First-principles data

According to r2SCAN meta-GGA, Al6 Co2 Pt1 (space group Immm) (using the PtCo₂Si₆ cell parameters) has a DOS near EF (about ±0.2 eV) of 0.508 states/eV per atom.

According to DFT (PBE), C1 Mo1 N3 Ta1 Ti2 (space group P3m1) has a magnetization M of 0.16 μB/atom.

As measured, Ir (Fm-3m) has a bulk modulus of 360 GPa (fcc, 300 K, synchrotron powder XRD in diamond-anvil cell). At the DFT (PBE) level, fcc Ir (space group Fm-3m) shows a bulk elastic modulus of 349 GPa.

At the GFN1-xTB (tight binding) level, Cd1 Ga4 Mg1 O8 (space group F-43m) (biaxial ε∥ = +1%, (001) plane) shows an E(ε) − E(0) of 0.569 meV/atom and an average in-plane normal stress (+ tensile, − compressive) of 0.809 GPa.